DFT results

DFT-PBEsol run on Ni2GeSi in P2_1/m, monoclinic, at 7.5 GPa finished: lattice parameter a = 5.120 Å, b lattice parameter = 3.381 Å, length of lattice vector c = 5.532 Å, density ρ = 7.563 g/cc, mean nearest-neighbor separation = 2.269 Å, shortest bond length from Si to its first coordination sphere = 2.245 Å
DFT-PBEsol run on SnGeSi2O8 in Pmmm, orthorhombic finished: lattice parameter a = 2.869 Å, b lattice parameter = 6.231 Å, length of lattice vector c = 6.300 Å, density ρ = 5.536 g/cc, mean nearest-neighbor separation = 1.834 Å, shortest bond length from Si to its first coordination sphere = 1.740 Å
DFT-PBE run on tantalum chromium molybdenum carbide (TaCrMoC3) in P3m1, trigonal, +2% biaxial strain in the (0001) plane finished: lattice parameter a = 3.155 Å, length of lattice vector c = 7.213 Å, density ρ = 9.744 g/cc, mean nearest-neighbor separation = 2.160 Å, shortest bond length from Mo to its first coordination sphere = 2.194 Å, largest Mo–ligand distance in the first coordination shell = 2.219 Å
PBE+D3(BJ) run on AlBP2 in P-3m1, trigonal finished: lattice parameter a = 3.250 Å, length of lattice vector c = 12.48 Å, density ρ = 2.901 g/cc, mean nearest-neighbor separation = 2.111 Å, shortest bond length from B to its first coordination sphere = 1.932 Å, largest B–ligand distance in the first coordination shell = 1.932 Å
DFT-PBEsol run on HfNbTi2Si4 in Pmmm, +1.6% biaxial strain in the (100) plane finished: lattice parameter a = 3.571 Å, b lattice parameter = 4.490 Å, length of lattice vector c = 7.709 Å, density ρ = 6.440 g/cc, mean nearest-neighbor separation = 2.613 Å, shortest bond length from Hf to its first coordination sphere = 2.683 Å
DFT-r2SCAN run on MoPt2Si3 in Pmc21 finished: lattice parameter a = 3.493 Å, b lattice parameter = 9.206 Å, length of lattice vector c = 5.500 Å, density ρ = 10.71 g/cc, mean nearest-neighbor separation = 2.436 Å; vs experiment: a = 3.484, b = 9.151, c = 5.482 Å (293 K, diffraction, on the paper's own axes)
PBE+U run on Sr2MnSn2O7 in P-421m finished: lattice parameter a = 8.630 Å, length of lattice vector c = 5.701 Å
DFT-PBEsol run on Sc-Mn-Sn compound ScMn6Sn6 in P6/mmm, hexagonal, spins ferromagnetic finished: lattice parameter a = 5.328 Å, length of lattice vector c = 8.806 Å, density ρ = 8.336 g/cc, mean nearest-neighbor separation = 2.701 Å; vs experiment: ScMn6Sn6 (P6/mmm): a = 5.465, c = 8.961 Å (powder X-ray diffraction)
DFT-PBEsol run on Ti4Si3Ge in P2/m, monoclinic, +1.6% uniaxial strain along [001] finished: lattice parameter a = 4.268 Å, b lattice parameter = 3.593 Å, length of lattice vector c = 7.661 Å, density ρ = 4.935 g/cc, mean nearest-neighbor separation = 2.614 Å, shortest bond length from Ge to its first coordination sphere = 2.659 Å
DFT-PBE run on Pt2Ni6GeSi7 in Pm, -1% biaxial strain in the (001) plane finished: lattice parameter a = 5.266 Å, b lattice parameter = 3.398 Å, length of lattice vector c = 11.71 Å, density ρ = 8.017 g/cc, mean nearest-neighbor separation = 2.322 Å, shortest bond length from Ge to its first coordination sphere = 2.389 Å
DFT-PBEsol run on titanium niobium carbide (TiNbC2) in R-3m, rhombohedral finished: lattice parameter a = 3.096 Å, length of lattice vector c = 15.13 Å, density ρ = 6.535 g/cc, mean nearest-neighbor separation = 2.179 Å
PBE+D3(BJ) run on Cu3Zn3OS5 in P3m1, trigonal, at 2 GPa finished: lattice parameter a = 3.674 Å, length of lattice vector c = 17.14 Å, density ρ = 4.666 g/cc, mean nearest-neighbor separation = 2.135 Å, shortest bond length from S to its first coordination sphere = 1.658 Å, largest S–ligand distance in the first coordination shell = 2.353 Å